InSc<sub>2</sub>N<sub>3</sub> (No. 156) by DFT-PBEsol => Hill shear modulus 45.86 GPa, Young's modulus E in the Hill approximation 124.4 GPa, elastic modulus C<sub>11</sub> 228.9 GPa, elastic modulus C<sub>12</sub> 115.4 GPa, elastic modulus C<sub>13</sub> 94.80 GPa
ordered Hf<sub>0.25</sub>Ti<sub>0.75</sub>N (No. 65) by DFT-PBE => average volume per atom 10.3 Å^3/atom
hexagonal PdTe, (0001) biaxial strain, ε = +0.75% by MACE-MPA-0 (machine-learned potential) => energy relative to the unstrained structure 0.841 meV/atom, average in-plane stress (σ<sub>xx</sub> + σ<sub>yy</sub>)/2 (tensile > 0) 0.816 GPa
ZnO (F-43m), +1.5% biaxial strain in the (001) plane by DFT-PBEsol (remark: without LO-TO splitting) => highest-frequency Γ mode without LO–TO splitting 385 cm-1; vs experimental value: ZnO (P63mc): highest zone-centre phonon = 552 cm⁻¹ (the silent B1 mode, at 10 K, by inelastic neutron scattering, on a single crystal)
ZrPd<sub>2</sub>Si<sub>2</sub> (No. 139) by DFT-PBEsol => average volume per atom 15.6 Å^3/atom
W<sub>2</sub>CSi (No. 25) by DFT (r2SCAN) => average volume per atom 13.1 Å^3/atom
L10 NiCu (No. 123) by DFT-PBE => average volume per atom 11.3 Å^3/atom
MgZn<sub>2</sub>Se<sub>3</sub> (No. 119), cell parameters taken from MgZn<sub>2</sub>S<sub>3</sub> by DFT (r2SCAN) => computed lowest direct band-gap energy E<sub>dir</sub> 2.953 eV